[PBEsol] TiWCN in R3m: V/N = 9.9 Å³/atom
[MACE-MPA-0 (machine-learned potential)] hexagonal diamond Si, biaxially strained by -2.25% in the (0001) plane, cell otherwise fixed: minimum optical phonon frequency ω_min at the Γ point (imaginary modes negative) = 129.6 1/cm
[rev-vdW-DF2] Sr2SbNbO6 in Pmm2: mass density = 5.588 g/cm3, average distance from each atom to its closest neighbor = 2.149 Å, length of lattice vector a = 4.165 Å, unit cell dimension b = 8.219 Å, length of lattice vector c = 4.218 Å, mean distance d_avg of the 6 nearest atoms from the Sr site = 2.808 Å
[PBE] L12 Pt3Ga in Pm-3m: enthalpy of formation = -0.43 eV per atom; vs measured: formation enthalpy = -165 kJ/mol (powder, direct synthesis calorimetry at 1373 K)
[rigid-ion Morse (force field)] Zn2SiO4 in Fd-3m: V/N = 9.4 Å³/atom; vs measured: Zn2SiO4 (R-3): volume = 12.42 Å³/atom (diffraction)
[PBEsol] HfNi2Si2 in I4/mmm, +1% uniaxial strain along [001]: strain averaged over the two transverse directions = -0.392 %
[PBE] rock-salt MgTe (remark: doubtful: it includes the strain energy of another functional's geometry): energy relative to wurtzite = 66.08 meV per atom
[r2SCAN] In3Cu5O4 in P2: V/N = 16.5 Å³/atom